DFT results

Task: estimate the PBEsol result for RbLiH2Br3Cl in P1.
Answer: shear modulus (Hill average) 5.43 GPa, Young's modulus (Hill average) 14.09 GPa, highest zone-centre vibration of the computed cell 1225 cm⁻¹, energy of mixing from RbLiH2Cl4 and RbLiH2Br4 in the I222 structure 0.517 meV/atom, Poisson's ratio (Hill average) 0.298 and longitudinal speed of sound in a polycrystal 2.510 km/s

Task: estimate the HSE06 result for the (001) facet of barium silver arsenide (BaAg$_4$As$_2$) in P4$_2$/mnm, No. 136 (film thickness 8.6 Å) (remark: doubtful: it includes the strain energy of another functional's geometry).
Answer: surface energy 0.61 J/m2

Task: estimate the HSEsol result for iridium-site platinum in Sr-Ir-Zn compound SrIr$_2$Zn in R$\bar{3}$m, No. 166 (on 1 of 16 sublattice sites).
Answer: density of states within about 0.4 eV of the Fermi level 0.428 states/eV per atom

Q: What does HSE06 give for Si substituting for P (next to 4 In) in In4Al3P2As5 in Cm (1 in 6)?
A: The theoretical widest gap near the Fermi level is 1.069 eV and the theoretical gap between filled and empty levels is 0.000 eV.

Q: What does r²SCAN+SOC give for the neutral silicon vacancy (next to 3 Ru and 6 Zr) in zirconium ruthenium silicide (ZrRuSi) in Cc, No. 9 (36-site supercell, all Δμ = 0 relative to the elemental phases) (remark: doubtful: it includes the strain energy of another functional's geometry)?
A: The formation energy is 3.90 eV.

Q: What does PBEsol give for phosphorus-site germanium (site 1 of 2) in CoBaP$_2$O$_7$ in P$\bar{1}$, No. 2 (on 1 of 12 sublattice sites)?
A: The substitution energy is 3.04 eV.

Q: What does optB88-vdW give for Au substituting for Zn in Pt9CuZn2 in P4/mmm (25% Au)?
A: The density of states within about 0.4 eV of the Fermi level is 0.838 states/eV per atom.

Q: What does HSE06 give for the (010) anticotunnite dilithium oxide surface (film thickness 6.2 Å)?
A: The theoretical smallest direct gap is 3.775 eV.

Q: What does PBEsol give for the (10$\bar{1}$0) facet of titanium gold arsenide (Ti$_6$AuAs$_2$) in P$\bar{6}$2m, No. 189 (film thickness 12.1 Å)?
A: The work function is 4.05 eV.

Task: estimate the r²SCAN+SOC result for the Sr-Cu-Ga-Al compound SrCuGa$_2$Al in I$\bar{4}$m2, No. 119.
Answer: formation energy -0.40 eV/atom

Task: estimate the HISS result for a 2D form of ordered GeS$_{0.5}$Te$_{0.5}$ in Pmc2$_1$, No. 26 (1-layer-thick film).
Answer: mean electron effective mass 0.52 m_e

Q: What does PBEsol give for magnesium-site zinc in barium magnesium tetrafluoride in Cmc2$_1$, No. 36 (on 1 of 4 sublattice sites)?
A: The substitution energy is 3.66 eV.

Task: estimate the BEEF-vdW result for the (10$\bar{1}$0) facet of hafnium nickel germanide (HfNiGe) in P6$_3$mc, No. 186 (film thickness 10.5 Å) (remark: doubtful: it includes the strain energy of another functional's geometry).
Answer: surface energy 2.12 J/m2

Q: What does r²SCAN give for the (11$\bar{2}$0) facet of yttrium lutetium scandium oxide (Y$_2$LuScO$_6$) in P$\bar{6}$m2, No. 187 (film thickness 5.4 Å)?
A: The ionization energy is 4.51 eV.

Q: What does PBEsol give for the (100) facet of Zr-Pd-In compound Zr$_6$PdIn in I4/mmm, No. 139 (film thickness 11.0 Å)?
A: The density of states within about 0.2 eV of the Fermi level is 1.230 states/eV per atom.

In experiments on ZnAl2Se4 (I-4), the volume is 23.58 Å³/atom (diffraction).
Q: What does vdW-DF give for zinc aluminum selenide in Fd$\bar{3}$m, No. 227?
A: The volume is 23.5 Å³/atom.

Q: What does HISS give for potassium platinum hydride (K$_2$PtH$_4$) in P4$_2$/mnm, No. 136?
A: The theoretical band gap is 4.81 eV.

Q: What does vdW-DF-cx give for the (100) CdBa$_2$B$_2$O$_6$ surface in C2/m, No. 12 (film thickness 4.2 Å)?
A: The ionization energy is 3.88 eV.

Task: estimate the HISS result for the (110) facet of Mg-V-Ru compound MgVRu$_2$ in P4/mmm, No. 123 (film thickness 4.2 Å).
Answer: theoretical band gap 0.00 eV

Task: estimate the r²SCAN result for the (0001) surface of CdSb2 in P-3m1 (5.5 Å film) (remark: doubtful).
Answer: density of states within about 0.2 eV of the Fermi level 0.782 states/eV per atom

Task: estimate the r²SCAN result for antimony-site selenium (next to 4 Al) in ordered In$_{0.25}$Al$_{0.75}$P$_{0.5}$Sb$_{0.5}$ in R3m, No. 160 (on 1 of 8 sublattice sites).
Answer: lattice constant a 4.194 Å, lattice constant c 40.66 Å, mean distance from the doped site to its 4 nearest neighbours 2.586 Å and change in volume per atom -1.183 %

Task: estimate the r²SCAN result for MnFe2Co2 in P3m1 (remark: doubtful: it includes the strain energy of another functional's geometry).
Answer: formation energy 0.42 eV/atom

Task: estimate the r²SCAN result for a neutral Zr vacancy in Sc2Zr2Ag in I4/mmm (25-atom cell).
Answer: density of states within about 0.4 eV of the Fermi level 1.150 states/eV per atom

Task: estimate the HSE12 result for the (010) Bi$_2$SSe$_2$ surface in Pnma, No. 62 (film thickness 6.1 Å).
Answer: electron affinity 3.33 eV